Within rev-vdW-DF2, Ca4GdO(BO3)3 (space group Cm) is found to have a calculated minimum direct energy gap of 3.34 eV.

Within r²SCAN, cubic KTaO₃ is found to have a calculated minimum direct energy gap of 3.26 eV. In experiments on it, the smallest direct gap is 4.15 eV (295 K, spectroscopic ellipsometry).

monoclinic Cu2GeS3 (space group Cc) was studied in HSEsol, where its lattice parameter a equals 6.385 Å, its lattice parameter b equals 11.179 Å, its unit-cell parameter c equals 6.378 Å and its beta equals 108.71 deg. As measured, Cu2GeS3 (Cc) has a = 6.439, b = 11.307, c = 6.42 Å (polycrystal, powder XRD, on the paper's own axes).

Within PBE0, hexagonal YSi₂ is found to have a formation enthalpy of -0.5 eV atom⁻¹.

CaSi₂B₂O₈ (space group Pnma) was studied in r2SCAN0, where its calculated VBM–CBM gap equals 8.9 eV.

Within OFR2, CdI2-type ZrSe₂ is found to have a formation enthalpy of -1.5 eV atom⁻¹.

rhombohedral CsGeBr₃ was studied in LAK, where its calculated VBM–CBM gap equals 1.7 eV.

Within revPBE+D3, TiAl3-type TaPd₃ is found to have a magnetization M of 0.0 Bohr magnetons per atom.